Calculated properties

Formula	Symmetry	System	Functional	Theoretical minimum direct band gap [eV]	lab value
tetragonal InPS4	I-4, tetragonal	-	PBEsol	2.391	band gap 3.44 eV
rhombohedral AlBN2	R3m, rhombohedral	-	HSE03	5.075	-
rhombohedral CdZnSSe	R3m, rhombohedral	lattice fixed to that of HgZnSSe	HSE06@PBE	1.884	Cd0.5Zn0.5S0.5Se0.5 (wurtzite, P63mc): band gap 2.43 eV (film, 300 K, optical transmission)
rhombohedral In2Sc3N5	R-3m, rhombohedral	-	PBE	1.232	-